DFT results

Compound	Symmetry	Case	Theory	Cell volume per atom [A^3/atom]	experimental value
Cd3HgS3Se	P4/mmm	-	DFT (PBEsol)	20.6	-
Cu5Ge	C2/m	-	PET-MAD-S 1.6 (machine-learned potential)	12.1	-
AlCuRuZr	F-43m	-	MACE-MPA-0 (machine-learned potential)	15.6	-
Co2Nb	P63/mmc	-0.5% uniaxial deformation along [0001]	DFT (PBEsol)	12.2	unstrained Co2Nb (Fd-3m): volume 12.95 Å³/atom (diffraction)
monoclinic Ag2CO3	-	-	r2SCAN meta-GGA	12.5	volume 12.57 Å³/atom (diffraction)
GeO8Sn3	Immm	-	DFT (PBEsol)	11.5	-
F6NaTa	Fm-3m	under biaxial strain of +2% in the (111) plane	PET-OMat-S+D3(BJ) (machine-learned potential)	18.8	-
cubic AlLaO3	Pm-3m	under biaxial strain of +1% in the (001) plane	DFT-LDA	10.6	unstrained AlLaO3 (Pm-3m): volume 11.11 Å³/atom (diffraction)
CaIrSiSn	Cmc21	under 2 GPa pressure	r2SCAN meta-GGA	20.4	-
BaIrK2O5	Immm	-	CHGNet 0.3.0 (machine-learned potential)	16.7	-
CuZr	Pm-3m	-	MEAM (force field)	17.3	-
AgPt6Sc	P4/mmm	-	HSE06 hybrid DFT	15.6	-